Simulation summary

With r2SCAN+rVV10 shifted to the HSE06 gap, we obtain for C6H6KLiO7 (P-1) a refractive index at 589 nm for light polarized at 20° to a of 1.55, an index of refraction at 21° to the b-axis for a wavelength of 589 nm of 1.60 and a n (λ = 589 nm, E at 25° to c) of 1.68.
Calculations on BeK2O2 (P21/c) with r2SCAN shifted to the HSE06 gap yield an a-axis refractive index at 589 nm of 1.61, a n (E ∥ b, λ = 589 nm) of 1.62 and a n(589 nm, E ⊥ ab) of 1.62.
With r2SCAN+rVV10 shifted to the HSE06 gap, we obtain for SrBaAsCl (R3m) a n(E ⊥ c) at 589 nm of 2.85 and a n (E ∥ c, λ = 589 nm) of 2.73.
With r2SCAN+U shifted to the HSE06 gap, we obtain for FeMnMg6O8 (P4/mmm) a n(E ⊥ c) at 589 nm of 1.87 and a n (E ∥ c, λ = 589 nm) of 1.88.
With r2SCAN shifted to the HSE06 gap, we obtain for TcK3O3 (Cmcm) an a-axis refractive index at 589 nm of 1.86, a n (E ∥ b, λ = 589 nm) of 1.84 and a n (E ∥ c, λ = 589 nm) of 1.96.
With r2SCAN+rVV10 shifted to the HSE06 gap, we obtain for CuF2·2H2O (C2/m) a refractive index at 589 nm for light polarized at 36° to a of 1.42, a n (E ∥ b, λ = 589 nm) of 1.53 and a n (λ = 589 nm, E at 53° to c) of 1.57. Measurements on it find a refractive index of 1.502 (powder, at 589 nm, least principal value, grain immersion).
With r2SCAN+rVV10 shifted to the HSE06 gap, we obtain for C8H7BF3K (Pca21) an a-axis refractive index at 589 nm of 1.62, a n (E ∥ b, λ = 589 nm) of 1.91 and a n (E ∥ c, λ = 589 nm) of 1.59.
With r2SCAN+rVV10 shifted to the HSE06 gap, we obtain for NH4H2PO2 (Cmme) an a-axis refractive index at 589 nm of 1.62, a n (E ∥ b, λ = 589 nm) of 1.64 and a n (E ∥ c, λ = 589 nm) of 1.62.
With r2SCAN shifted to the HSE06 gap, we obtain for La3BO3N2 (Pnma) an a-axis refractive index at 589 nm of 2.28, a n (E ∥ b, λ = 589 nm) of 2.28 and a n (E ∥ c, λ = 589 nm) of 2.37.
With r2SCAN+rVV10 shifted to the HSE06 gap, we obtain for C8H8O4Zn (P-1) a refractive index at 589 nm for light polarized at 33° to a of 1.63, an index of refraction at 589 nm almost perpendicular to the ab-plane of 1.65 and an index of refraction at 36° to the b-axis for a wavelength of 589 nm of 1.76.
With r2SCAN+rVV10 shifted to the HSE06 gap, we obtain for C11H8FNO (P-1) a RI at 589 nm (almost normal to the bc plane) of 1.63, an index of refraction at 8° to the b-axis for a wavelength of 589 nm of 1.97 and an index of refraction at 589 nm almost perpendicular to the ab-plane of 2.18.
Calculations on OsRbF8 (P4/nmm) with r2SCAN shifted to the HSE06 gap yield a n(E ⊥ c) at 589 nm of 1.75 and a n (E ∥ c, λ = 589 nm) of 1.72.
With r2SCAN shifted to the HSE06 gap, we obtain for Sr2YTaO6 (P21/c) an index of refraction at 589 nm almost perpendicular to the ab-plane of 1.98, a n (E ∥ b, λ = 589 nm) of 1.99 and a refractive index at 589 nm for light polarized at 6° to a of 1.99.
With r2SCAN shifted to the HSE06 gap, we obtain for NdNaO2 (I41/amd) a n(E ⊥ c) at 589 nm of 1.89 and a n (E ∥ c, λ = 589 nm) of 1.92.
With r2SCAN shifted to the HSE06 gap, we obtain for erbium hydroxide (P63/m) a n(E ⊥ c) at 589 nm of 1.74 and a n (E ∥ c, λ = 589 nm) of 1.76.
With r2SCAN shifted to the HSE06 gap, we obtain for NbFr3F7 (Cm) a refractive index at 589 nm for light polarized at 14° to a of 1.55, a n (E ∥ b, λ = 589 nm) of 1.55 and a n (λ = 589 nm, E at 19° to c) of 1.56.